Crystal  Space group  Case  lab value  Theory  Remark  Result
MgTiO3  Cmcm  -  -  r2SCAN+D3(BJ)  -  hole mass (harmonic mean over directions) 0.788 m_e
trigonal InCu2LaO4  P-3m1  -3% biaxial strain in the (0001) plane  -  DFT-r2SCAN  -  energy relative to the unstrained cell 14.53 meV/atom; mean in-plane stress, positive in tension -4.974 GPa
tetragonal Cu2SrTe2  I4/mmm  +2.4% uniaxial strain along [100], other dimensions held  -  r2SCAN+D3(BJ)  -  calculated smallest direct gap 0.742 eV
cubic LuKCs2Cl6  Fm-3m  -  -  DFT-HSE06  -  volume 35.1 Å³ per atom
orthorhombic ordered In0.25Al0.75P0.75As0.25  Amm2  -  -  DFT-PBEsol  -  volume 22.2 Å³ per atom
rhombohedral HfS2 (hafnium disulphide)  R-3m  at 0.5 GPa  HfS2 (P-3m1) at ambient pressure: highest zone-centre phonon 338 cm⁻¹ (Raman at room temperature)  r2SCAN+D3(BJ)  without LO-TO splitting  highest zone-center phonon 342 cm⁻¹
tetragonal ordered ZnS0.25Se0.5Te0.25  I-4  -  -  Stillinger-Weber (force field)  -  volume 23.5 Å³ per atom
orthorhombic ordered KSn0.5Ge0.5Te2  Fmm2  -  -  EV93  -  electron effective mass 0.20 electron masses
chalcopyrite AGSe  -  -  -  PBEsol on HSE06 bands+SOC  -  electron mobility at 300 K (mean over directions) 985.1 cm²/(V s); electron mobility at 300 K (in the basal plane) 962.7 cm²/(V s); electron mobility at 300 K (along c) 1030 cm²/(V s); hole mobility at 300 K (mean over directions) 94.25 cm²/(V s); hole mobility at 300 K (in the basal plane) 76.04 cm²/(V s); hole mobility at 300 K (along c) 130.7 cm²/(V s)
triclinic SnTi2S5Te  P1  -  -  HSE06+D3(BJ)  -  calculated smallest direct gap 1.187 eV
rhombohedral ordered Mg0.25Hg0.5Zn0.25Te  R3m  -  -  CAM-B3LYP+SOC  -  calculated band gap 2.57 eV
rhombohedral VCu3S3Se  R3m  -  -  DFT-HSE06  -  lowest optical phonon at the zone centre (negative if imaginary) 81.80 cm⁻¹